{"formula": "Fe1 Ir3", "sg": "P4/mmm", "case": "+3.6% biaxial strain in the (110) plane, other dimensions held", "xc": "TM", "calculated band gap [eV]": 0.00}
{"formula": "Pb1 S4 Te2 Zn5", "sg": "Cm", "case": "on the lattice of HgZn5S4Te2", "xc": "HSE06", "calculated band gap [eV]": 2.04}
{"formula": "Al2 Ga1 P3", "sg": "I-4m2", "case": "at 0.5 GPa", "xc": "LDA", "calculated band gap [eV]": 1.45}
{"formula": "Cu1 Ga1 Se4 Sn1", "sg": "I-4", "case": "on the lattice of CuAlSnSe4", "observed": "unstrained Cu1 Ga1 Se4 Sn1 (tetragonal): band gap = 1.42 eV", "xc": "HSE06", "calculated band gap [eV]": 1.59}
{"formula": "Mo3Cu", "sg": "P2/m", "case": "on the lattice of Mo3Ag", "xc": "HSE12s", "calculated band gap [eV]": 0.00}
{"formula": "Si", "sg": "C2/m", "observed": "Si (diamond cubic, Fd-3m): band gap = 1.12 eV (300 K, absorptance spectroscopy with Tauc analysis)", "xc": "HSE06", "calculated band gap [eV]": 0.80}
{"formula": "In2 Nb1", "sg": "P4/mmm", "xc": "rVV10", "calculated band gap [eV]": 0.00}
{"formula": "Bi2 Cs1 F7", "sg": "Cmmm", "case": "at 7.5 GPa", "xc": "r2SCAN0", "calculated band gap [eV]": 5.91}